Calculated properties

[r2SCAN] kieserite-type FeSO4·H2O: volume = 10 Å^3/atom [observed: volume = 10.12 Å³/atom (diffraction)]